Computed values

At the LDA level, O2Ti (P4_2/nmc) (lattice parameters set to HfO2 values) shows a calculated lowest direct bandgap of 2.036 eV. Measurements on unstrained O2Ti (anatase, I41/amd) find a smallest direct gap of 3.5 eV.
According to GFN1-xTB (tight binding), CoNiSi4 (R-3m) (+1% equibiaxial strain in (0001)) has an E_strain of 1.910 meV atom⁻¹ and an average in-plane stress (tensile positive) of 1.956 GPa.
At the AM05 level, ordered Sc0.8Ga0.2N (R-3m) shows a volume per atom of 10.8 Å^3/atom.
At the PBEsol level, ordered Ba0.5Sr0.5Sb2O6 (P2/m) shows a formation energy per atom of -1.97 eV atom⁻¹.
At the PBE level, CrN3Sr3 (P6_3/m) ([0001] axis strained uniaxially by +3%) shows a cell parameter a of 7.742 Å, a lattice parameter c of 5.410 Å, a density ρ of 4.221 g/cm³, an average nearest-neighbour interatomic distance of 2.147 Å, a shortest N nearest-neighbour distance of 1.728 Å and a maximum first-shell N–neighbour separation r_max of 1.728 Å. When unstrained CrN3Sr3 (P63/m) is measured, a = 7.724, c = 5.249 Å (single crystal, single-crystal X-ray diffraction).
According to PBEsol, HfO8VZr2 (I-42m) has a volume per atom of 10.8 Å^3/atom.
According to rev-vdW-DF2, S2Se2VW (P3m1) (+1.2% equibiaxial strain in (0001)) has a volume per atom of 19.2 Å^3/atom.
At the PET-MAD-S 1.6 (machine-learned potential) level, ordered Ba0.5Ca0.5TiO3 (I-42m) (+2.4% equibiaxial strain in (100)) shows an E_strain of 15.23 meV atom⁻¹ and an average in-plane stress (tensile positive) of 8.097 GPa.